Simulation summary

At the WC level, a Se-on-S substitution (Se(S)) in Ba2S (space group P4/nmm, tetragonal) (1 out of 8) shows a density of states within about 0.4 eV of the Fermi level of 0.646 states/eV per atom.

According to DFT-PBEsol, the (010) surface of Ga4NP2As (space group Cm) (5.6 Å film) has a surface energy of 0.81 J/m2.

According to LDA+U, a nanosheet of Na2UI6 (space group R-3, rhombohedral) (1-layer slab) (remark: doubtful: the reference from which the result counts may be unsound) has a cleavage energy of -0.03 J/m2.

According to DFT-HSE06, MgPbSe2 (space group C2/m, monoclinic) has a volume of 25.2 Å³/atom.

At the DFT-HSE06 level, the (101) face of La5Cu4Zn (space group P4/mmm, tetragonal) (slab thickness = 3.5 Å) shows a computed band gap of 0.00 eV.

At the MACE-MPA-0 (machine-learned potential) level, the (010) face of La2CoAg (space group P2_1/m, monoclinic) (slab thickness = 11.1 Å) shows a surface energy of 0.74 J/m2.

According to DFT-r2SCAN, IrPt (space group R-3m, rhombohedral) has a lattice constant a of 2.758 Å, a lattice constant c of 27.00 Å, a density of 21.70 g/cm³, a mean distance to the nearest neighbour of 2.708 Å and a shortest distance between two atoms of 2.659 Å.

At the HSE12 level, the (100) face of TaCo4Al3 (space group I4/mmm, tetragonal) (slab thickness = 10.2 Å) shows a computed band gap of 0.00 eV.

According to DFT (LDA), ZnSiO3 (space group R3c, rhombohedral) has an electron effective mass of 0.34 m_e.

At the DFT (LDA) level, KGeTe3 (space group P-1) shows a volume of 33.3 Å³/atom.

At the DFT-HSE06 level, Rb2Li2ZrTe4 (space group C2, monoclinic) shows a computed widest gap near the Fermi level of 2.371 eV and a computed gap between filled and empty levels of 2.371 eV.

At the DFT-PBEsol level, a Li-on-Ti substitution (Li(Ti)) (12-fold site) in Ti5Se4 (space group I4/m, tetragonal) (dopant: Li, 4%) shows a density of states within about 0.4 eV of the Fermi level of 0.724 states/eV per atom.

According to DFT-PBEsol, Zn2PbSiAs4 (space group Fmm2) has a computed band gap of 0.00 eV.

At the DFT-PBEsol level, a neutral Zn-on-Pd antisite (site 2 of 2) in ZrPd6Zn (space group P4/mmm) (32-atom cell, from the pure elements) shows a formation energy of -0.54 eV.

At the DFT-PBEsol level, GaAl5As6 (space group Pmm2, orthorhombic) shows a computed widest gap near the Fermi level of 1.319 eV and a computed gap between filled and empty levels of 1.319 eV.

At the r2SCAN+D3(BJ) level, ZrTiS2Se2 (space group C2/m) shows a density of states within about 0.4 eV of the Fermi level of 0.311 states/eV per atom.

According to DFT-PBEsol, the (010) face of Zr2FeSi2 (space group C2/m, monoclinic) (slab thickness = 5.8 Å) has a surface energy of 2.67 J/m2.

At the DFT-PBEsol level, Ta2NbN3 (space group Amm2, orthorhombic) (remark: doubtful: the average over energy may be far from the value at the Fermi level itself, and can even change the other way) shows a density of states within about 0.4 eV of the Fermi level of 0.105 states/eV per atom.

At the vdW-DF-C09 level, the (101) face of Ta5Rh4Pd (space group P4/mmm, tetragonal) (slab thickness = 5.6 Å) shows a work function of 4.15 eV.

At the rMS-RPBEl level, a neutral vacancy on the Zn sublattice (V(Zn)) (site 2 of 3) in ordered Mg0.25Zn0.75S0.5Te0.5 (space group Pm, monoclinic) (pure-element reservoirs, 32-atom supercell) (remark: doubtful: it includes the strain energy of another functional's geometry) shows a formation energy of 2.29 eV.

At the r2SCAN+rVV10 level, the (100) face of ordered Cd0.6Zn0.4Se0.4Te0.6 (space group Imm2, orthorhombic) (slab thickness = 6.5 Å) shows a surface energy of 0.42 J/m2.

According to r2SCAN+SOC, a neutral vacancy on the Zn sublattice (V(Zn)) in SrZn4Si3 (space group P4/mmm, tetragonal) (supercell of 32 atoms) has a density of states within about 0.4 eV of the Fermi level of 0.232 states/eV per atom.

According to mTASK, Ti3Cr5 (space group Im-3m, cubic) (remark: doubtful) has a density of states within about 0.4 eV of the Fermi level of 1.117 states/eV per atom, a spin polarisation near the Fermi level of -40.07 % and a largest spin moment on one atom of 3.405 μB.

According to DFT-r2SCAN, Cr2Co3Ir3 (space group Fmmm, orthorhombic) (remark: doubtful) has a longitudinal speed of sound in a polycrystal of 5.497 km/s, a transverse speed of sound in a polycrystal of 3.200 km/s and an elastic Debye temperature of 452.2 K.

At the DFT-r2SCAN level, La2CoCuO6 (space group R-3, rhombohedral) (remark: doubtful) shows a volume of 11.6 Å³/atom.

At the DFT (LDA) level, a neutral vanadium antisite on the Mo site in V2MoCr (space group Fm-3m, cubic) (supercell of 32 atoms) shows a density of states within about 0.4 eV of the Fermi level of 1.040 states/eV per atom.

According to DFT-HSE06, ordered In0.875Ga0.125Sb (space group Pmm2, orthorhombic) has a computed widest gap near the Fermi level of 0.218 eV and a computed gap between filled and empty levels of 0.218 eV.

According to r2SCAN+rVV10, a Cu-on-Ni substitution (Cu(Ni)) (next to 3 Fe and 9 Ni) in FeCo3Ni8 (space group P-31m, trigonal) (1 out of 24) has a density of states within about 0.4 eV of the Fermi level of 0.905 states/eV per atom, a spin polarisation near the Fermi level of -66.67 %, a net spin moment of the cell of 41.02 μB and a largest spin moment on one atom of 3.094 μB.

According to r2SCAN+SOC, the (110) face of MgNb2Ir3 (space group P4/mmm, tetragonal) (slab thickness = 4.1 Å) has a work function of 4.28 eV.

According to DFT (LDA), N substituting for O (site 3 of 3) in Ru2O5 (space group C2/c) (1 in 20) has a density of states within about 0.4 eV of the Fermi level of 0.609 states/eV per atom.

At the DFT-r2SCAN level, a neutral W vacancy in W2Si (space group I4/mcm) (24-atom cell) shows a density of states within about 0.4 eV of the Fermi level of 0.516 states/eV per atom.

At the DFT-PBEsol level, Cu2MnSiS4 (space group I-42m, tetragonal) shows an elastic constant C33 of 111.0 GPa, an elastic constant C44 of 38.00 GPa, a largest spin moment on one atom of 4.065 μB, a Poisson's ratio (Hill average) of 0.351, a longitudinal speed of sound in a polycrystal of 5.667 km/s and a transverse speed of sound in a polycrystal of 2.712 km/s. As measured, Cu2MnSiS4 (Pmn21) has an ordered moment of 4.1 μB (for Mn, 2 K, neutron powder diffraction).